Calculated properties

When Ti3Mo3PdAl (R3) is calculated with r2SCAN meta-GGA, the cell volume per atom is 16 Å³/atom.

We ran DFT (PBEsol) on Nb$_9$Fe$_2$Ru (C2/m, #12) and found that its cell volume per atom is 16 Å³/atom.

We ran PET-OMat-S (machine-learned potential) on Mg$_2$GaPN$_4$ (Pmn2$_1$, #31) (biaxially strained by -1.6% in the (001) plane) and found that its cell volume per atom is 11 Å³/atom.

We ran DFT (PBEsol) on Sr2Ni2In5Sn (C2) and found that its cell volume per atom is 24 Å³/atom.

We ran PET-OMat-S (machine-learned potential) on BaSr2ZrAl2O9 (P-3m1) (-1% biaxial strain in the (0001) plane) and found that its cell volume per atom is 13 Å³/atom.

We ran HISS on SrRu$_2$O$_6$ (P-31m, #162) and found that its cell volume per atom is 13 Å³/atom.

When EuOF (R-3m) is calculated with HSE06 hybrid DFT, the cell volume per atom is 14 Å³/atom.

In the lab, BiInO3 (Pna21) shows a volume of 13.99 Å³/atom (diffraction). We ran MACE-MPA-0+D3(BJ) (machine-learned potential) on BiInO3 (R3c) and found that its cell volume per atom is 15 Å³/atom.

We ran r2SCAN meta-GGA on ZnTi$_2$Mo (P4/mmm, #123) and found that its cell volume per atom is 16 Å³/atom.

We ran r2SCAN meta-GGA on Zn5Cu4 (I4/mmm) (at 12 GPa) and found that its cell volume per atom is 12 Å³/atom.

When Zn$_2$SnO$_4$ (Cmmm, #65) is calculated with HSE06 hybrid DFT, the cell volume per atom is 12 Å³/atom.

When Ti4RhAg (P4/mmm) is calculated with WC, the cell volume per atom is 16 Å³/atom.

When Bi$_2$O$_2$S (Pnnm, #58) (under an applied pressure of 4 GPa) is calculated with DFT (PBEsol), the cell volume per atom is 17 Å³/atom.

We ran r2SCAN meta-GGA on Fr$_2$LuInI$_6$ (Fm-3m, #225) and found that its cell volume per atom is 50 Å³/atom.

We ran DFT (PBEsol) on Ca$_3$Zn$_3$BiSb$_2$H$_3$ (R3, #146) and found that its cell volume per atom is 19 Å³/atom.

When Ni$_3$In$_2$Bi (P6/mmm, #191) is calculated with SCAN+rVV10, the cell volume per atom is 17 Å³/atom.

We ran MS-PBEl on V2TiSiC4 (P3m1) (+2.25% uniaxial strain along [0001]) and found that its cell volume per atom is 12 Å³/atom.

When BaSr$_3$Ni$_4$Si$_4$ (I4mm, #107) is calculated with DFT (PBEsol), the cell volume per atom is 23 Å³/atom.

We ran Stillinger-Weber (force field) on ZnCd$_4$S$_2$Te$_3$ (R3m, #160) and found that its cell volume per atom is 29 Å³/atom.

When AuCu$_2$Zn (P4/mmm, #123) is calculated with r2SCAN meta-GGA, the cell volume per atom is 14 Å³/atom.

When Ga$_4$As$_3$Bi (P-43m, #215) is calculated with GAM, the cell volume per atom is 28 Å³/atom.

We ran r2SCAN meta-GGA on ZnCdAl$_3$GaO$_8$ (P-1, #2) and found that its cell volume per atom is 10 Å³/atom.

We ran DFT (PBEsol) on SnGe$_4$Se$_4$Te (R3m, #160) (biaxially strained by +0.75% in the (0001) plane) and found that its cell volume per atom is 24 Å³/atom.

When Hf$_4$CoPd (P4/mmm, #123) is calculated with r2SCAN meta-GGA, the cell volume per atom is 19 Å³/atom.